{"compound": "cubic PbTiO3", "space_group": "Pm-3m", "method": "SCAN", "cell volume per atom [Å³ per atom]": 12.1, "measured": "PbTiO3 (P4mm): volume 12.66 Å³/atom (90 K, diffraction)"}
{"compound": "hexagonal ZrSiC2", "space_group": "P6_3mc, #186", "system": "uniaxial strain ε = -2.25% along [0001]", "method": "r2SCAN", "cell volume per atom [Å³ per atom]": 13.2}
{"compound": "monoclinic ordered Zr0.4Ti0.6N", "space_group": "C2/m, #12", "system": "uniaxial strain ε = +1% along [001]", "method": "PET-OMAD-S (machine-learned potential)", "cell volume per atom [Å³ per atom]": 10.4}
{"compound": "hexagonal AlSc5N6", "space_group": "P-6m2, #187", "method": "PBEsol", "cell volume per atom [Å³ per atom]": 12.6}
{"compound": "zincblende InP", "method": "PBE", "cell volume per atom [Å³ per atom]": 26.3, "measured": "volume 25.27 Å³/atom (diffraction)"}
{"compound": "tetragonal TiCoLa2O6", "space_group": "P4/mmm, #123", "method": "CHGNet 0.3.0 (machine-learned potential)", "cell volume per atom [Å³ per atom]": 12.2}
{"compound": "hexagonal ReVTe4", "space_group": "P-6m2, #187", "system": "under 3 GPa pressure", "method": "rVV10", "cell volume per atom [Å³ per atom]": 24.9}
{"compound": "BiScO3", "space_group": "R3c", "method": "PBEsol", "cell volume per atom [Å³ per atom]": 13.5, "measured": "BiScO3 (C2): volume 13.73 Å³/atom (diffraction)"}
{"compound": "AgSnN", "space_group": "P63mc", "method": "r2SCAN", "cell volume per atom [Å³ per atom]": 16.4}
{"compound": "trigonal ordered In0.5Ga0.5N", "space_group": "P3m1, #156", "method": "PBEsol", "cell volume per atom [Å³ per atom]": 13.6}
{"compound": "trigonal GaSc2N3", "space_group": "P-3m1, #164", "system": "biaxially strained by +1% in the (0001) plane", "method": "PBEsol", "cell volume per atom [Å³ per atom]": 10.7}
{"compound": "trigonal Mg3As2", "method": "PET-OMAD-S (machine-learned potential)", "cell volume per atom [Å³ per atom]": 21.0, "measured": "Mg3As2 (Pn-3m): volume 22.70 Å³/atom (diffraction)"}
{"compound": "orthorhombic ordered Hf0.25Ti0.75Si", "space_group": "Pmmm, #47", "method": "PET-MAD-S 1.6 (machine-learned potential)", "cell volume per atom [Å³ per atom]": 15.2}
{"compound": "VC", "space_group": "P-6m2", "system": "+2% biaxial strain in the (0001) plane", "method": "MACE-MPA-0 (machine-learned potential)", "cell volume per atom [Å³ per atom]": 9.7, "measured": "unstrained VC (Fm-3m): volume 9.14 Å³/atom (diffraction)"}
{"compound": "orthorhombic ordered Sn0.25Si0.75O2", "space_group": "Immm, #71", "method": "rigid-ion Morse (force field)", "cell volume per atom [Å³ per atom]": 9.2}
{"compound": "cubic InPdLi2", "space_group": "F-43m, #216", "method": "PBEsol", "cell volume per atom [Å³ per atom]": 15.7}
{"compound": "FePdCo2", "space_group": "I4/mmm", "system": "-2.4% biaxial strain in the (001) plane", "method": "EAM (force field)", "cell volume per atom [Å³ per atom]": 12.2}
{"compound": "Sc2InGaN4", "space_group": "P4/mmm", "method": "SevenNet-0 (machine-learned potential)", "cell volume per atom [Å³ per atom]": 11.5}
{"compound": "Ti3NbSi2C2", "space_group": "Pmmm", "system": "at 16 GPa", "method": "PET-OMat-S (machine-learned potential)", "cell volume per atom [Å³ per atom]": 12.1}
{"compound": "tetragonal TaRuBa2O6", "space_group": "P4/mmm, #123", "method": "r2SCAN", "cell volume per atom [Å³ per atom]": 13.4}
{"compound": "TiNb3Ru4", "space_group": "P4/mmm", "system": "-1.2% biaxial strain in the (001) plane", "method": "PBE", "cell volume per atom [Å³ per atom]": 15.5}
{"compound": "rhombohedral FeCdOS", "space_group": "R3m, #160", "system": "uniaxial strain ε = -0.5% along [0001]", "method": "PET-OMat-S (machine-learned potential)", "remark": "doubtful: it relaxed to a cell whose proportions differ from the given one's by over 8%", "cell volume per atom [Å³ per atom]": 15.3}
{"compound": "orthorhombic CoAg2Na3O4", "space_group": "Pmn2_1, #31", "method": "PBE+U", "cell volume per atom [Å³ per atom]": 14.2}
{"compound": "hexagonal MoNi", "space_group": "P-6m2, #187", "method": "PBEsol", "cell volume per atom [Å³ per atom]": 13.0}
{"compound": "tetragonal SnRuSr2O6", "space_group": "I4/m, #87", "system": "uniaxial strain ε = +2.4% along [100]", "method": "PBE", "remark": "not the ground state", "cell volume per atom [Å³ per atom]": 13.3}
{"compound": "La2CoIn8", "space_group": "P4/mmm", "method": "PBEsol", "cell volume per atom [Å³ per atom]": 23.8}
{"compound": "trigonal AlInBN3", "space_group": "P3m1, #156", "method": "MACE-MPA-0 (machine-learned potential)", "cell volume per atom [Å³ per atom]": 10.7}
{"compound": "3C-SiC", "space_group": "F-43m, #216", "method": "PBE", "cell volume per atom [Å³ per atom]": 10.5, "measured": "volume 10.35 Å³/atom (diffraction)"}
{"compound": "NbSnS4", "space_group": "P-6m2", "method": "LDA", "cell volume per atom [Å³ per atom]": 19.2}
{"compound": "orthorhombic LiC", "space_group": "Immm, #71", "method": "PBE+D3(BJ)", "cell volume per atom [Å³ per atom]": 11.1, "measured": "volume 11.99 Å³/atom (diffraction)"}
{"compound": "Ti3Pb", "space_group": "P63/mmc", "method": "PBE", "cell volume per atom [Å³ per atom]": 18.9}
{"compound": "trigonal ordered GaP0.5As0.5", "space_group": "P3m1, #156", "method": "GFN1-xTB (tight binding)", "cell volume per atom [Å³ per atom]": 23.2}